Compound; Symmetry; System; Functional; Result; observed
Y₅Cu₄Ga; No. 123; Ge on the Ga site, 1 in every 4 substituted; r²SCAN; substitution energy -0.18 eV; -
(100)-oriented SrZn₂Sn₂ surface; No. 11; thickness t = 18.7 Å; rev-vdW-DF2; electron work function 3.78 eV; -
(112̄0)-oriented CsLaTe₂ surface; No. 166; thickness t = 11.7 Å; HSE; ionization energy 4.48 eV; -
Ca₂Bi₂O₇; No. 74; -; CAM-B3LYP; "theoretical widest band gap in the vicinity of the Fermi level 4.826 eV; theoretical HOMO-LUMO gap 4.826 eV"; -
(010)-oriented Mg₂HgSe₃ surface; No. 9; thickness t = 6.4 Å; HSE; surface energy per unit area 0.35 J/m^2; -
Nb₂AlC MAX phase; -; Se on the C site, 1 in every 8 substituted; PET-MAD-S 1.6 (machine-learned potential); substitution energy 3.87 eV; -
Li₂TlBiCl₆; No. 148; neutral Cl vacancy, 30-site supercell; r²SCAN; "M_tot per cell 1 μ_B; largest local spin magnetic moment μ_spin 0.373 μ_B"; -
zircon ScVO₄; -; Fe on the vanadium site, 25% Fe doping; HSE; "theoretical widest band gap in the vicinity of the Fermi level 2.190 eV; theoretical HOMO-LUMO gap 2.190 eV; M_tot per cell 3 μ_B; largest local spin magnetic moment μ_spin 2.300 μ_B"; undoped ScVO4 (I41/amd): optical gap = 3.49 eV (77 K, lowest band of the luminescence excitation spectrum)
Pt3Al; P4/mbm; Li substituting for Al, 1 in 8; HSE; density of states within about 0.4 eV of the Fermi energy 0.440 states/eV per atom; -
Cd₄HgZnTe₆; No. 8; neutral Te vacancy (site 1 of 6), 36-site supercell; HSE; "average displacement of first-nearest-neighbor atoms away from the defect site -0.267 Å; maximum host-atom displacement 0.924 Å"; -
Nb3V2N5; Cm; -; GGA-PBEsol; atomic volume 9.8 Å³ per atom; -
YSc₂CuAl₃Ge₂; No. 38; -; GGA-PBEsol; atomic volume 17.7 Å³ per atom; -